{"formula": "BaSrHfS4", "sg": "#65", "xc": "HSE", "calculated min. direct gap [eV]": 1.518}
{"formula": "Ti6RhPd", "sg": "#200", "xc": "MACE-MPA-0 (machine-learned potential)", "volume per atom [Å^3/atom]": 15.8}
{"formula": "ScZr2Rh4Zn", "sg": "#166", "case": "-3% (11-20) biaxial strain", "xc": "GGA-PBEsol", "calculated bandgap [eV]": 0.00}
{"formula": "Cr2S3Se", "sg": "P3m1", "case": "-0.5% biaxial strain in the (0001) plane", "xc": "r²SCAN+D3(BJ)", "lattice strain perpendicular to the (0001) planes [%]": 0.355}
{"formula": "RbAgSiF6", "sg": "#149", "xc": "PBEsol+D3(BJ)", "volume per atom [Å^3/atom]": 16.6}
{"formula": "In4Ga2Se5S", "sg": "#156", "case": "at a pressure of 6 GPa", "xc": "rev-vdW-DF2", "calculated min. direct gap [eV]": 0.525}
{"formula": "Fe3CoN4", "sg": "P-43m", "xc": "rSCAN", "optical reflectivity at a wavelength of 589 nm [%]": 67.14, "n(589 nm)": 2.958, "imaginary refractive index (589 nm)": 4.511, "n(193 nm)": 1.147, "imaginary refractive index (193 nm)": 1.717}
{"formula": "Hg2Cd5S7", "sg": "#119", "xc": "SevenNet-0 (machine-learned potential)", "shear modulus (VRH average) [GPa]": 10.53, "Hill-averaged Young's modulus [GPa]": 29.51, "elastic stiffness constant C11 [GPa]": 68.15, "elastic stiffness constant C12 [GPa]": 32.86, "elastic stiffness constant C13 [GPa]": 46.20, "elastic stiffness constant C33 [GPa]": 58.52}
{"formula": "Pt2AgNiSi4", "sg": "#6", "case": "+1.5% (001) biaxial strain", "xc": "MACE-MPA-0 (machine-learned potential)", "strain energy Es [meV per atom]": 3.676, "average in-plane stress (tensile positive) [GPa]": 2.570}
{"formula": "FePd2Co2Pt4", "sg": "#8", "xc": "GGA-PBEsol", "volume per atom [Å^3/atom]": 13.7}
{"formula": "CuIn2Bi", "sg": "#160", "case": "+2.4% equibiaxial strain in (0001), other strain components zero", "xc": "r²SCAN-L", "calculated bandgap [eV]": 0.00}
{"formula": "InBi", "sg": "#129", "xc": "AM05", "calculated bandgap [eV]": 0.00}
{"formula": "ordered In0.5Al0.25Ga0.25P0.5As0.5", "sg": "#46", "xc": "HSE", "mass density [g/cm^3]": 4.616, "⟨dNN⟩ [Å]": 2.450, "lattice parameter along the a axis [Å]": 8.179, "lattice parameter b [Å]": 8.185, "length of lattice vector c [Å]": 11.57}
{"formula": "CdHgZnTe3", "sg": "#107", "case": "at a pressure of 1 GPa", "xc": "r²SCAN", "D(E) averaged from about 0.2 eV below to about 0.2 eV above EF [states/eV per atom]": 0.422}
{"formula": "Hf7AlN2", "sg": "#225", "case": "at the lattice parameters of Ti7AlN2", "xc": "PET-MAD-S 1.6 (machine-learned potential)", "polycrystalline longitudinal elastic wave velocity vl [km/s]": 5.783, "vt (polycrystal) [km/s]": 2.916, "elastic Debye temperature θD [K]": 402.3}
{"formula": "ordered Mg0.25Cd0.5Hg0.25S", "sg": "#121", "xc": "r²SCAN", "calculated bandgap [eV]": 1.61}
{"formula": "NaBa2O6I", "sg": "#225", "xc": "r²SCAN", "remark": "doubtful", "mh* (harmonic average over directions) [m_e]": 1.765}
{"formula": "NpBr3", "sg": "P63/m", "case": "+1.6% biaxial strain in the (0001) plane", "xc": "HSE03", "volume per atom [Å^3/atom]": 30.9, "experimental value": "unstrained NpBr3 (P63/m): volume = 29.73 Å³/atom (diffraction)"}
{"formula": "La3LuIn4", "sg": "#123", "xc": "GGA-PBEsol", "calculated bandgap [eV]": 0.00}
{"formula": "SrLa2Ag3Au3", "sg": "P-62m", "xc": "LAK", "D(E) averaged from about 0.2 eV below to about 0.2 eV above EF [states/eV per atom]": 0.656}
{"formula": "LiBa2PtO6", "sg": "#123", "xc": "r²SCAN", "D(E) averaged from about 0.2 eV below to about 0.2 eV above EF [states/eV per atom]": 0.983}
{"formula": "ZnMnO3", "sg": "#63", "xc": "r²SCAN", "remark": "doubtful", "mh* (harmonic average over directions) [m_e]": 3.053}
{"formula": "C6H4Br2O2S", "sg": "#7", "case": "-1% (001) biaxial strain", "xc": "rVV10", "strain energy Es [meV per atom]": 0.209, "average in-plane stress (tensile positive) [GPa]": -0.254}
{"formula": "Cd2HgSe2Te", "sg": "#8", "xc": "Stillinger-Weber (force field)", "min. optical phonon freq. at Γ (imag. as negative) [cm-1]": 63.22}